DFT results

Formula; Symmetry; Theory; Volume [Å³/atom]; experiment
LiZnN; Pnma; r2SCAN+rVV10; 9.7; LiZnN (F-43m): volume 9.67 Å³/atom (diffraction)
Sr2ZrO4; Cmce; r²SCAN; 15.4; -
arsenic (As); I41/amd; GGA-PBE; 20.3; As (R-3m): volume 21.52 Å³/atom (299 K, diffraction)
Cs2PdP2; Cmcm; GGA-PBE; 33.1; -
Li2Ba2Ca; I4/mmm; r²SCAN; 43.6; -
Cs2Se2; P-62m; r2SCAN+rVV10; 43.1; -
MgPd4P2; Cmmm; r2SCAN+rVV10; 15.3; -
Sc2CoBe2; Immm; r²SCAN; 14.1; -
Tl3GaF6; P21/c; GGA-PBE; 19.3; -
Na3Mn2FeO6; C2/m; r2SCAN+U+rVV10; 10.6; -
barium metatantalate (BaTa2O6); P4/mmm; r²SCAN; 14.1; -
LiB2H7; Fdd2; GGA-PBE; 12.4; -